## orthorhombic SnVO$_{4}$ in Cmmm
r2SCAN+U results
modulus of rigidity: 117 GPa
E: 301 GPa

## tetragonal GeVO$_{4}$ in I4$_{1}$md
r2SCAN+U results
mass density: 5.43 g cm⁻³
formation energy ΔE$_{cp}$ relative to the most competing phases: -1 meV/atom

## triclinic Ti$_{7}$Nb$_{8}$PdC$_{16}$ in P$\bar{1}$
DFT (r2SCAN) results
formation energy from the elements: -0.7 eV atom⁻¹

## trigonal ordered GaSe$_{0.5}$S$_{0.5}$ in P3m1
rev-vdW-DF2 results
total magnetic moment per atom: 0.0 μB/atom

## Li2ZnGeS4 in Pc
DFT (r2SCAN) results
formation energy from the elements: -1.0 eV atom⁻¹

## sulvanite Cu$_{3}$NbSe$_{4}$
r2SCANh results
computed band gap: 2.2 eV
measured: optical gap = 2.17 eV (from a Tauc plot for direct transitions, at an unstated temperature, by diffuse reflectance, on a powder)

## hexagonal Y$_{2}$InS in P6$_{3}$/mmc
DFT (r2SCAN) results
modulus of rigidity: 41 GPa
E: 102 GPa

## TiTe7S16 in R-3m
HSE06+D3 results
computed band gap: 0.9 eV

## monoclinic Pd$_{8}$Au$_{2}$Te in C2/m, (100) surface
DFT (r2SCAN) results
E$_{vac}$ − E$_{F}$: 4.8 eV

## hexagonal RbSr(CO$_{3}$)F in P$\bar{6}$m2
an estimate of Ce³⁺'s light (r2SCAN+U ΔSCF and a learned potential's force constants) results
estimated ΔE$_{Stokes}$(Ce³⁺): 0.13 eV
estimated PL linewidth of each Ce(III) doublet component at T = 300 K: 151 meV

## tetragonal ordered Ta$_{0.125}$Nb$_{0.875}$ in I4/mmm, (112) surface
DFT (r2SCAN) results
E$_{surf}$: 2.4 J m-2

## cubic LaRh$_{3}$ in Pm$\bar{3}$m
DFT (r2SCAN) results
formation energy from the elements: -0.4 eV atom⁻¹